At the SevenNet-0 (machine-learned potential) level, Ag4I3Br in Pm-3m shows a volume of 28.2 Å^3/atom.

According to GGA-PBE, a (001) slab of titanium oxide TiO2 in Pnma (9.0 Å thick film) has an IP of 6.59 eV. As measured, TiO2 (P42/mnm) has an ionisation energy of 7.57 eV (single crystal, (001) face, UPS work function plus XPS valence-band edge).

At the GGA-PBEsol level, a (11-20) slab of lithium tantalum niobium oxide Li2TaNbO6 in R-3 (7.7 Å thick film) shows a mean nearest-neighbour distance of 1.921 Å, a vertical distance between the film's topmost and bottommost nuclei of 7.327 Å and a minimum interatomic distance of 1.771 Å.

According to Stillinger-Weber (force field), HgZn2SeTe2 in Imm2 has a Hill-averaged shear modulus GH of 20.18 GPa and a Young's modulus E in the Hill approximation of 53.85 GPa.

At the PBE+D3(BJ) level, a 2D sheet of Bi3SbTe6 in Cm (layer number N = 1) shows an electron affinity of 4.31 eV.

According to GGA-PBEsol, the (11-20) surface of Hg4ZnTe5 in R3m (9.1 Å film) has an IP of 4.97 eV.

According to MACE-MPA-0 (machine-learned potential), the indium gallium oxide InGaO3 in R3m has a C44 of 78.58 GPa, a Poisson's ratio νH in the Hill approximation of 0.315, a longitudinal wave velocity of the polycrystalline aggregate of 6.203 km s⁻¹, an isotropic aggregate VS of 3.224 km s⁻¹ and a ΘD (elastic) of 469.1 K.

According to WC, a (11-20) slab of Al2PAs in R3m (7.9 Å thick film) has an IP of 5.68 eV.

At the GGA-PBEsol level, a (110) slab of zinc blende AlP in F-43m (5.8 Å thick film) shows an IP of 5.59 eV.

At the GGA-PBE level, a (11-20) slab of WC-type ZrTe (3.8 Å thick film) shows a mean nearest-neighbour distance of 2.958 Å, a vertical distance between the film's topmost and bottommost nuclei of 3.011 Å and a minimum interatomic distance of 2.958 Å.

According to GGA-PBEsol, the point defect B_N in Zr3CN2 in I4/mmm (1 out of 10) has an electronic density of states near the Fermi level (within about 0.4 eV) of 0.255 states/eV per atom.

According to GGA-PBE, a neutral V vacancy in V3Al in Pm-3n (32-atom cell, V-rich) has a defect formation energy of 2.10 eV.

At the HSE06@PBE level, rock salt NaCl shows a calculated minimum direct band gap of 6.310 eV. Experiment gives it a band gap of 9.0 eV (approximate, optical absorption).

According to GGA-PBE, the point defect Nb_Ta in intermetallic TaRu in R-3m (1 out of 16) has an electronic density of states near the Fermi level (within about 0.4 eV) of 1.098 states/eV per atom.

According to PBE+D3(BJ), the point defect N_S (next to 3 Pt) in SnPtS2Se2 in P3m1 (1 out of 8) has a substitution energy of 3.57 eV.

According to PBE+D3, the point defect S_i^0 in Sb2SSeTe in R3m (supercell size: 35 atoms, reference: pure elements) (remark: doubtful: it includes the strain energy of another functional's geometry) has a defect formation energy of 1.39 eV.